First-principles data

Task: estimate the PBEsol result for WMoN2 (tungsten molybdenum nitride) in P-3m1 (+2.25% [1-100]/[0001] shear strain).
Answer: density of states within about 0.2 eV of the Fermi level 0.432 states/eV per atom, mean Fermi velocity 7.425 10⁵ m/s, energy relative to the unstrained cell 4.670 meV/atom and shear stress 6.740 GPa

Q: What does PBE+D3(BJ) give for VSe2 (vanadium diselenide) in P-3m1 (same cell size and shape as SnSe2)?
A: The mean distance to the nearest neighbour is 2.597 Å and the mean distance from the V site to its 6 nearest neighbours is 2.597 Å.

Task: estimate the PET-MAD-S 1.6 (machine-learned potential) result for SnSi4C5 in R3m.
Answer: lowest optical phonon at the zone centre (negative if imaginary) 102.6 cm⁻¹

Task: estimate the LDA result for InGaPAs in R3m (+0.75% biaxial strain in the (0001) plane).
Answer: lattice constant a 4.065 Å, lattice constant c 19.88 Å, density 5.085 g/cm³, mean distance to the nearest neighbour 2.453 Å, shortest distance from P to its first shell of neighbours 2.444 Å and longest distance from P to its first shell of neighbours 2.526 Å

Task: estimate the PBEsol result for an ultrathin sheet of TiSTe (-1.5% in-plane uniaxial strain perpendicular to the shortest lattice vector).
Answer: work function 5.03 eV

Task: estimate the PET-OMat-S (machine-learned potential) result for intermetallic Ag3Zn in Pm-3m.
Answer: volume 17.0 Å³/atom

Q: What does LDA give for Sc2AlN3 (scandium aluminum nitride) in P-3m1?
A: The bulk modulus is 234 GPa.

Q: What does LDA give for NbW2MoSe8 (niobium tungsten molybdenum selenide) in Imm2 (at 3 GPa) (remark: doubtful)?
A: The density of states within about 0.4 eV of the Fermi level is 0.269 states/eV per atom.

Q: What does r2SCAN give for BaAl2PbO6 (barium aluminum lead oxide) in I-42m (remark: doubtful: the gap is so narrow that the bands may be crossed or inverted)?
A: The calculated band gap is 0.14 eV.

Q: What does PBEsol give for intermetallic PtCoCu2 in R3m?
A: The volume is 12.3 Å³/atom.

Task: estimate the LDA result for BaO (barium oxide) in P4/nmm (remark: doubtful).
Answer: hole mass (harmonic mean over directions) 1.524 m_e

Task: estimate the PBE result for Er4MnS7 (erbium manganese sulfide) in Cm.
Answer: lattice constant a 12.44 Å, lattice constant b 3.769 Å, lattice constant c 11.38 Å and β of the conventional cell 104.9 °

Q: What does SCAN give for SiO2 (silica) in P213 (remark: doubtful)?
A: The hole mass (harmonic mean over directions) is 2.861 m_e.

Task: estimate the LDA result for Na2AgI3 (sodium silver iodide) in P-3m1 (+1.6% biaxial strain parallel to (0001)).
Answer: calculated band gap 2.33 eV

Q: What does SevenNet-l3i5 (machine-learned potential) give for NbN (niobium nitride) in I41md?
A: The elastic constant C44 is 109.5 GPa, the Poisson's ratio (Hill average) is 0.274, the longitudinal speed of sound in a polycrystal is 7.528 km/s, the transverse speed of sound in a polycrystal is 4.201 km/s and the elastic Debye temperature is 624.7 K.
As measured, NbN (hexagonal epsilon-NbN, P63/mmc) has a Poisson's ratio of 0.272 (ceramic, 300 K, ultrasonic interferometry), a longitudinal speed of sound of 8.77 km/s (ceramic, 300 K, ultrasonic interferometry), a transverse speed of sound of 4.91 km/s (ceramic, 300 K, ultrasonic interferometry) and a Debye temperature of 738 K (ceramic, 300 K, from elastic constants, ultrasonic interferometry).

Q: What does HSE06 give for Mo2S3Se in P3m1?
A: The calculated smallest direct gap is 1.847 eV.

Task: estimate the PBEsol result for PbCaHf2O6 (lead calcium hafnium oxide) in P4/mmm (at 1.5 GPa).
Answer: calculated smallest direct gap 3.435 eV

Task: estimate the rev-vdW-DF2 result for BN in P-6m2 (remark: doubtful).
Answer: hole mass (harmonic mean over directions) 0.922 m_e

Task: estimate the HSE06 result for EuCO3 (europium(II) carbonate) in R3m.
Answer: calculated band gap 2.72 eV

Task: estimate the r2SCAN result for NiIrGeSi in Pmn21.
Answer: density of states within about 0.2 eV of the Fermi level 0.159 states/eV per atom

Q: What does LDA give for Ti3VO8 (titanium vanadium oxide) in Cm?
A: The magnetic moment is 0.08 μB/atom.

Task: estimate the PBEsol result for rutile germanium dioxide in P42/mnm (at 9 GPa).
Answer: lowest optical phonon at the zone centre (negative if imaginary) 134.0 cm⁻¹, mean electronic relative permittivity 4.233, long-wavelength refractive index (mean over directions) 2.057 and birefringence (extraordinary less ordinary index) 0.075
In the lab, GeO2 (P42/mnm) at ambient pressure shows an electronic permittivity of 4.1 (in the basal plane). In the lab, GeO2 (hexagonal, P3121) at ambient pressure shows a size of the birefringence of 0.04. In the lab, GeO2 (tetragonal, rutile, P42/mnm) at ambient pressure shows a refractive index of 2.05.

Q: What does LDA+SOC give for WTiSiGe in Pmm2 (remark: doubtful: it includes the strain energy of another functional's geometry)?
A: The formation energy is -0.27 eV/atom.

Task: estimate the optB88-vdW result for Na2SnCl6 (sodium hexachlorostannate) in Fm-3m (remark: doubtful).
Answer: hole mass (harmonic mean over directions) 1.361 m_e